Computed values

| formula | space group | case | expt. | functional | calculated bandgap [eV] |
|---|---|---|---|---|---|
| AlPtMg | P63/mmc | - | - | revTPSS | 0.00 |
| CdMg3Ba4 | Im-3m | - | - | HSE06 | 0.00 |
| GeBiSe | C2/m | - | - | rev-vdW-DF2 | 0.00 |
| Sn4SSe3 | Pm | - | Sn4SSe3 (alloy, Pnma): band gap = 0.99 eV (77 K) | B3PW91 | 1.53 |
| NbWSe4 | P-6m2 | - | - | PBEsol | 0.00 |
| tetragonal silicon(IV) sulfide | - | - | - | WC | 2.88 |
| ScKO2 | P63/mmc | - | - | mBJ | 5.31 |
| rock-salt PbSe | Fm-3m | - | band gap = 0.27 eV (approximate) | GW (G0W0 from r2SCAN) | 0.74 |
| CdSiN2 | I-42d | - | - | PBEsol | 1.80 |
| PdErAsP | P4/nmm | - | - | HSE06 | 0.00 |
| InPd3 | Pm-3m | - | - | PBEsol+DMFT | 0.00 |
| B2SbP | Pmc21 | - | - | PBEsol+D3(BJ) | 0.20 |
| InSb2Se | - | nanosheet, bilayer, parallel stacking, Sb over Sb | - | HSE03 | 0.00 |
| SnCu2ZrHfSiP2 | Pmm2 | superlattice with a 1 + 1 repeat | - | HSE06 | 0.00 |
| Ni2YbAs2 | I4/mmm | - | - | HSEsol | 0.00 |
| Ru3V | Pm-3m | - | - | HSE06 | 0.00 |
| Y2Ir2AlGa2 | Cm | - | - | HSE06 | 0.00 |
| SnPb3SeSTe2 | Cm | superlattice with a 1 + 1 repeat | - | HSE06 | 0.95 |
| Zn4TeSSe2 | P2221 | 2 + 2 superlattice | - | PBEsol | 1.10 |
| epsilon-tantalum(III) nitride | P-62m | - | band gap = 0 eV (ε, hexagonal, a metal, no gap) | r²SCAN | 0.00 |
| AuAgCuPt2Ba | Cccm | superlattice with a 1 + 1 repeat | - | HSE06 | 0.00 |
| MoWAs2Br2 | P3m1 | - | - | HSE06+D3(BJ) | 1.07 |
| Fe2MnGe | P4/mmm | - | - | WC | 0.00 |
| PtTaSe4 | P-3m1 | superlattice with a 1 + 1 repeat | - | rev-vdW-DF2 | 0.00 |